Within DFT-PBE, fcc Nb is found to have a unit cell dimension a of 4.211 Å, a crystallographic density D$_x$ of 8.264 g/cc and a nearest-neighbor distance averaged over all atoms of 2.978 Å. Experimentally, Nb (bcc, Im-3m) has a density of 8.6 g/cm³ (293 K).
Within DFT-PBE, ordered Sn$_{1.5}$Ge$_{1.5}$N$_4$ (space group R3) (-0.8% (0001) biaxial strain) is found to have a unit cell dimension a of 10.10 Å, a lattice parameter c of 6.337 Å, a crystallographic density D$_x$ of 6.103 g/cc, a nearest-neighbor distance averaged over all atoms of 1.906 Å, a shortest N nearest-neighbour distance of 1.844 Å and a distance from nitrogen to the furthest atom in its first coordination sphere of 2.063 Å.
Within DFT-PBE, orthorhombic tridymite (SiO$_2$) (space group C222$_1$) (-1% [010] uniaxial strain) is found to have a unit cell dimension a of 5.044 Å, a cell length b of 8.834 Å, a lattice parameter c of 8.402 Å, a crystallographic density D$_x$ of 2.132 g/cc, a nearest-neighbor distance averaged over all atoms of 1.620 Å and a shortest Si nearest-neighbour distance of 1.615 Å. In experiments on SiO2 (C2221), a = 5.034, b = 8.755, c = 8.212 Å (diffraction, on the paper's own axes). In experiments on unstrained SiO2 (α-tridymite, C2221), the density is 2.26 g/cm³.
Within DFT-PBEsol, NbSn3Se8 (space group Cmmm) (at 1 GPa) is found to have a unit cell dimension a of 9.584 Å, a cell length b of 13.34 Å, a lattice parameter c of 4.624 Å, a crystallographic density D$_x$ of 6.070 g/cc and a nearest-neighbor distance averaged over all atoms of 2.680 Å.
MnAlBO$_4$ (space group Ccc2) was studied in PBE+U, where its unit cell dimension a equals 8.080 Å, its cell length b equals 14.69 Å and its lattice parameter c equals 5.733 Å.
Within DFT-PBEsol, K$_2$TeO$_3$ (space group P$\bar{3}$) (-1.5% (0001) biaxial strain) is found to have a unit cell dimension a of 6.189 Å, a lattice parameter c of 7.033 Å, a crystallographic density D$_x$ of 3.612 g/cc, a nearest-neighbor distance averaged over all atoms of 2.152 Å, a shortest O nearest-neighbour distance of 1.875 Å and a distance from oxygen to the furthest atom in its first coordination sphere of 1.875 Å. When unstrained K2TeO3 (P-3) is measured, a = 6.279, c = 7.069 Å (diffraction).
Within DFT-PBEsol, a nanosheet of MgCl$_2$ is found to have a unit cell dimension a of 3.610 Å, a nearest-neighbor distance averaged over all atoms of 2.497 Å and a distance between the outermost atomic planes of 2.750 Å.
ZnCdSn2O6 (space group Cm) (-1.5% uniaxial strain along [001]) was studied in DFT-PBE, where its unit cell dimension a equals 11.67 Å, its cell length b equals 3.279 Å, its lattice parameter c equals 7.712 Å, its crystallographic density D$_x$ equals 6.062 g/cc, its nearest-neighbor distance averaged over all atoms equals 2.053 Å and its shortest Cd nearest-neighbour distance equals 2.131 Å.